First-principles data

At the PBEsol level, Cd6ZnS2Se5 [R3m] (-2.4% biaxial strain in the (0001) plane) shows a V/N of 26 A^3/atom.

At the mBEEF level, YbCo2Ga2 [I4/mmm] (-2% biaxial strain in the (001) plane) shows a V/N of 16 A^3/atom.

According to SevenNet-l3i5 (machine-learned potential), Ru3IrNiAl5 [P4mm] has a V/N of 13 A^3/atom.

According to EAM (force field), FePtPdCo [I-4m2] has a V/N of 13 A^3/atom.

According to HSE06+D3, C18Cl12 [C2/c] has a V/N of 20 A^3/atom.

At the PET-MAD-S 1.6 (machine-learned potential) level, Ti2GaN [P6_3/mmc] (+0.8% uniaxial strain along [1-100]) shows a V/N of 13 A^3/atom.

At the PBEsol level, TiTaIrNi5 [Pmm2] (-1% biaxial strain in the (010) plane) shows a V/N of 12 A^3/atom.

According to SevenNet-l3i5+D3(BJ) (machine-learned potential), MgHg4Zn2Se7 [Imm2] has a V/N of 27 A^3/atom.

According to PET-OMAD-S (machine-learned potential), In3B2SbAs4 [Imm2] (-2.4% uniaxial strain along [100]) has a V/N of 22 A^3/atom.

At the r²SCAN+rVV10 level, Pb5GeO8 [P-1] (-1% biaxial strain in the (001) plane) shows a V/N of 16 A^3/atom.

Experiment gives SrSnO3 (Pnma) at ambient pressure a volume of 13.07 Å³/atom (diffraction). At the PET-MAD-S 1.6 (machine-learned potential) level, SrSnO3 [Imma] (at 5 GPa) shows a V/N of 13 A^3/atom.

At the r2SCAN level, Nb2Ge [I4/mcm] shows a V/N of 17 A^3/atom.

According to PBEsol, Sr4InSi3 [Pmm2] has a V/N of 29 A^3/atom.

At the r²SCAN+D3(BJ) level, CP2OSe2 [P212121] shows a V/N of 23 A^3/atom.

Experimentally, AgGaTe2 (I-42d) has a volume of 29.51 Å³/atom (diffraction). At the r2SCAN level, AgGaTe2 [I-42d] shows a V/N of 31 A^3/atom.

According to MACE-MPA-0 (machine-learned potential), MgNi8 [I4/mmm] has a V/N of 11 A^3/atom.